Simulation summary

calcium tungsten nitride (Ca3W2N6) [I4/mmm, no. 139] was studied in PBEsol, where its average DOS within approximately ±0.4 eV of the Fermi level equals 0.094 states/eV per atom, its isotropic shear modulus μ (Hill approximation) equals 70.64 GPa, its Young's modulus E in the Hill approximation equals 183.2 GPa, its elastic stiffness c11 equals 272.7 GPa, its elastic stiffness c12 equals 150.5 GPa and its elastic stiffness c13 equals 82.15 GPa. sodium yttrium oxide [P6_3/mmc, no. 194] was studied in HSE06, where its theoretical lowest direct bandgap equals 5.660 eV. Within r2SCAN, Ca2PtFeN [P4/mmm] is found to have a lattice constant a of 4.904 Å, a lattice parameter c of 3.734 Å, a theoretical density of 6.381 g/cc, a mean NN distance of 2.344 Å and an avg. distance from Fe to its 2 NNs of 1.867 Å. intermetallic SrNiZnGa [R3m, no. 160] was studied in HSE06, where its ΔHf equals -0.31 eV per atom. Within LDA, KRbAl2S4 [Pm] is found to have a ΔHf of -1.36 eV per atom. Within PET-OMAD-S (machine-learned potential), HfTlS2Cl [P2_1/m, no. 11] is found to have a bulk modulus B of 29 GPa. ordered Sr0.5Ba0.5CuAs [P-3m1, no. 164] was studied in PBEsol (remark: without LO-TO splitting), where its highest optical phonon frequency at Γ equals 197 1/cm. ordered GaP0.2Sb0.8 [Imm2, no. 44] was studied in MS-PBEl (remark: doubtful: it includes the strain energy of another functional's geometry), where its ΔHf equals -0.16 eV per atom. Within TASK, intermetallic CsSn4Bi3 [P4/mmm, no. 123] is found to have an average DOS within approximately ±0.2 eV of the Fermi level of 0.385 states/eV per atom. YNiB2 [Amm2] was studied in RPA@r2SCAN, where its ΔHf equals -0.36 eV per atom. Within PBEsol, TiGeO4 [Cmmm] (at 5 GPa) (remark: doubtful: two programs disagree under PBEsol) is found to have an average lattice thermal conductivity at 300 K of 22.49 W/(m K) and an isotropic average of the lattice thermal conductivity tensor at 300 K in the absence of isotopic disorder of 22.93 W/(m K). potassium strontium osmium oxide (K2SrOsO6) [Fm-3m, no. 225] was studied in PBEsol, where its cell volume per atom equals 15.5 A^3/atom. Within SevenNet-0 (machine-learned potential), niobium [Fddd, no. 70] is found to have a cell volume per atom of 18.5 A^3/atom. Experiment gives Nb (Im-3m) a volume of 18.07 Å³/atom (diffraction). Within DD-RSH-CAM+SOC, tin zinc sulfide (SnZn4S5) [Imm2, no. 44] is found to have a theoretical E_gap of 1.73 eV. HfTeH2 [R-3m, no. 166] was studied in r2SCAN+D3(BJ) (remark: doubtful: the gap is so narrow that the bands may be inverted), where its direction-averaged hole mass mh (harmonic mean) equals 0.288 m_0. Nb6CN5 [R32, no. 155] was studied in HSE06, where its cell volume per atom equals 10.7 A^3/atom.